Computed values

Compound  Symmetry  Case  Method  Remark  Result  lab value
anti-Ruddlesden-Popper Sr4Sb2O  -  -  DFT-PBEsol  -  elastic constant C13 23.95 GPa; elastic constant C33 79.58 GPa; elastic constant C44 24.86 GPa; ν (Hill average) 0.230; aggregate compressional wave velocity VP 4.183 km s⁻¹; speed of sound (shear waves, polycrystal) 2.476 km s⁻¹  -
Mg3SSe2  P3m1  -  DFT-PBEsol  -  elastic constant C13 34.64 GPa; elastic constant C33 83.38 GPa; elastic constant C44 13.46 GPa; ν (Hill average) 0.358; aggregate compressional wave velocity VP 4.957 km s⁻¹; speed of sound (shear waves, polycrystal) 2.331 km s⁻¹  -
Li3SI  R3  -  PBE+D3(BJ)  -  elastic constant C13 20.55 GPa; elastic constant C33 56.45 GPa; elastic constant C44 9.14 GPa; ν (Hill average) 0.300; aggregate compressional wave velocity VP 4.076 km s⁻¹; speed of sound (shear waves, polycrystal) 2.177 km s⁻¹  -
InGa2SbAs2  P3m1  -  DFT (r2SCAN)  doubtful  elastic constant C13 29.68 GPa; elastic constant C33 121.7 GPa; elastic constant C44 31.61 GPa  -
gamma-TiAl  P4/mmm  -  DFT (r2SCAN)  -  elastic constant C13 89.09 GPa; elastic constant C33 184.0 GPa; elastic constant C44 124.2 GPa; ν (Hill average) 0.237; aggregate compressional wave velocity VP 7.624 km s⁻¹; speed of sound (shear waves, polycrystal) 4.476 km s⁻¹  TiAl (γ, P4/mmm): Poisson's ratio 0.238
PbGe5C6  P3m1  -  GFN1-xTB (tight binding)  -  elastic constant C13 69.09 GPa; elastic constant C33 328.0 GPa; elastic constant C44 79.40 GPa; ν (Hill average) 0.240; aggregate compressional wave velocity VP 6.414 km s⁻¹; speed of sound (shear waves, polycrystal) 3.753 km s⁻¹  -
CdZnSe2  P3m1  -  DFT-PBEsol  -  elastic constant C13 38.36 GPa; elastic constant C33 105.3 GPa; elastic constant C44 16.95 GPa; ν (Hill average) 0.343; aggregate compressional wave velocity VP 3.864 km s⁻¹; speed of sound (shear waves, polycrystal) 1.890 km s⁻¹  -
In3ClBr2  P-6m2  -  DFT (LDA)  -  elastic constant C13 27.75 GPa; elastic constant C33 51.18 GPa; elastic constant C44 13.86 GPa  -
AlB2-type YB2  P6/mmm  -  DFT (r2SCAN)  -  elastic constant C13 77.68 GPa; elastic constant C33 357.9 GPa; elastic constant C44 167.8 GPa; ν (Hill average) 0.142; aggregate compressional wave velocity VP 8.648 km s⁻¹; speed of sound (shear waves, polycrystal) 5.585 km s⁻¹  -
Cd4TeSe2S  P-42m  -  DFT-PBEsol  -  elastic constant C13 45.38 GPa; elastic constant C33 63.70 GPa; elastic constant C44 21.87 GPa; ν (Hill average) 0.365; aggregate compressional wave velocity VP 3.597 km s⁻¹; speed of sound (shear waves, polycrystal) 1.659 km s⁻¹  -
LaOBiTe2  P4/nmm  -  PBE+D3(BJ)  -  elastic constant C13 33.67 GPa; elastic constant C33 70.24 GPa; elastic constant C44 7.69 GPa; ν (Hill average) 0.336  -
Mo2Nb  I4/mmm  -  DFT-PBE  -  elastic constant C13 143.2 GPa; elastic constant C33 394.0 GPa; elastic constant C44 82.68 GPa; ν (Hill average) 0.312; aggregate compressional wave velocity VP 6.136 km s⁻¹; speed of sound (shear waves, polycrystal) 3.208 km s⁻¹  -
ZnCdS2  P3m1  -  PBEsol+D3  -  elastic constant C13 56.94 GPa; elastic constant C33 135.0 GPa; elastic constant C44 20.28 GPa; ν (Hill average) 0.363; aggregate compressional wave velocity VP 4.826 km s⁻¹; speed of sound (shear waves, polycrystal) 2.240 km s⁻¹  -
NbHfC2  P4/mmm  -  DFT-PBEsol  -  elastic constant C13 119.0 GPa; elastic constant C33 632.3 GPa; elastic constant C44 181.1 GPa; ν (Hill average) 0.210; aggregate compressional wave velocity VP 7.294 km s⁻¹; speed of sound (shear waves, polycrystal) 4.420 km s⁻¹  -
β-InSe  P63/mmc  -  PBE+D3(BJ)  -  elastic constant C13 12.02 GPa; elastic constant C33 36.97 GPa; elastic constant C44 8.53 GPa  -
CdAg  P-6m2  -  DFT (r2SCAN)  -  elastic constant C13 66.59 GPa; elastic constant C33 147.4 GPa; elastic constant C44 31.24 GPa; ν (Hill average) 0.370; aggregate compressional wave velocity VP 3.430 km s⁻¹; speed of sound (shear waves, polycrystal) 1.556 km s⁻¹  -
TaSiC2  P-4m2  -  DFT-PBE  -  elastic constant C13 137.5 GPa; elastic constant C33 326.4 GPa; elastic constant C44 68.29 GPa; ν (Hill average) 0.355; aggregate compressional wave velocity VP 5.980 km s⁻¹; speed of sound (shear waves, polycrystal) 2.837 km s⁻¹  -
MgCdHgTe3  P3m1  -  DFT (LDA)  -  elastic constant C13 32.40 GPa; elastic constant C33 66.21 GPa; elastic constant C44 10.42 GPa; ν (Hill average) 0.371; aggregate compressional wave velocity VP 3.232 km s⁻¹; speed of sound (shear waves, polycrystal) 1.465 km s⁻¹  -
ZnCuO2  P3m1  -  DFT-PBEsol  -  elastic constant C13 119.2 GPa; elastic constant C33 217.4 GPa; elastic constant C44 18.83 GPa; maximum site-projected spin moment 0.189 μB; ν (Hill average) 0.416; aggregate compressional wave velocity VP 5.583 km s⁻¹  -
WNbC  P3m1  -  DFT-PBEsol  -  elastic constant C13 180.3 GPa; elastic constant C33 510.4 GPa; elastic constant C44 139.8 GPa; ν (Hill average) 0.262; aggregate compressional wave velocity VP 6.343 km s⁻¹; speed of sound (shear waves, polycrystal) 3.601 km s⁻¹  -
Ca2K2AsP  P4mm  -  DFT (LDA)  -  elastic constant C13 19.98 GPa; elastic constant C33 44.03 GPa; elastic constant C44 6.14 GPa; ν (Hill average) 0.307; aggregate compressional wave velocity VP 4.169 km s⁻¹; speed of sound (shear waves, polycrystal) 2.201 km s⁻¹  -
Mg2CaAs2  P-3m1  -  DFT (r2SCAN)  -  elastic constant C13 25.70 GPa; elastic constant C33 95.86 GPa; elastic constant C44 43.44 GPa; ν (Hill average) 0.202; aggregate compressional wave velocity VP 5.677 km s⁻¹; speed of sound (shear waves, polycrystal) 3.469 km s⁻¹  -
CdPbSTe  R3m  -  DFT-PBE  -  elastic constant C13 30.67 GPa; elastic constant C33 46.36 GPa; elastic constant C44 15.12 GPa  -
Mg2SbI  R3m  -  PBE+D3(BJ)  -  elastic constant C13 9.28 GPa; elastic constant C33 26.31 GPa; elastic constant C44 7.20 GPa  -
Al3P2As  P3m1  -  DFT-PBE  -  elastic constant C13 38.87 GPa; elastic constant C33 153.9 GPa; elastic constant C44 39.25 GPa; ν (Hill average) 0.258; estimated Vickers hardness (empirical correlation) 6.714 GPa; aggregate compressional wave velocity VP 7.011 km s⁻¹  -
1T-PtSe2  P-3m1  lattice fixed to that of PtS2  vdW-DF-C09  doubtful: it relaxed to a cell whose proportions differ from the given one's by over 8%  elastic constant C13 159.5 GPa; elastic constant C33 191.9 GPa; elastic constant C44 123.7 GPa; ν (Hill average) 0.348  PtSe2 (layered, P-3m1): C33 31.8 GPa (film, low-frequency Raman and coherent phonon spectroscopy)
TaWC  P3m1  -  DFT-PBEsol  -  elastic constant C13 195.5 GPa; elastic constant C33 548.8 GPa; elastic constant C44 157.8 GPa; ν (Hill average) 0.260; aggregate compressional wave velocity VP 5.734 km s⁻¹; speed of sound (shear waves, polycrystal) 3.264 km s⁻¹  -
ZnPbSSe  R3m  -  DFT-PBE  -  elastic constant C13 22.94 GPa; elastic constant C33 75.58 GPa; elastic constant C44 10.28 GPa; ν (Hill average) 0.336; aggregate compressional wave velocity VP 3.158 km s⁻¹; speed of sound (shear waves, polycrystal) 1.569 km s⁻¹  -
AlLaBaO4  I4mm  -  DFT-PBEsol  -  elastic constant C13 104.2 GPa; elastic constant C33 233.9 GPa; elastic constant C44 63.33 GPa; ν (Hill average) 0.291; aggregate compressional wave velocity VP 6.094 km s⁻¹; speed of sound (shear waves, polycrystal) 3.310 km s⁻¹  -
GeSe2  P-3m1  -  DFT (LDA)  -  elastic constant C13 36.23 GPa; elastic constant C33 30.39 GPa; elastic constant C44 11.07 GPa; ν (Hill average) 0.323  -
TiVC2  P4/mmm  -  DFT-PBE  -  elastic constant C13 119.6 GPa; elastic constant C33 606.8 GPa; elastic constant C44 183.4 GPa; ν (Hill average) 0.208; aggregate compressional wave velocity VP 10.12 km s⁻¹; speed of sound (shear waves, polycrystal) 6.143 km s⁻¹  -
ZrSSe  P3m1  -  PBE+D3(BJ)  -  elastic constant C13 9.85 GPa; elastic constant C33 49.24 GPa; elastic constant C44 14.01 GPa; ν (Hill average) 0.214  -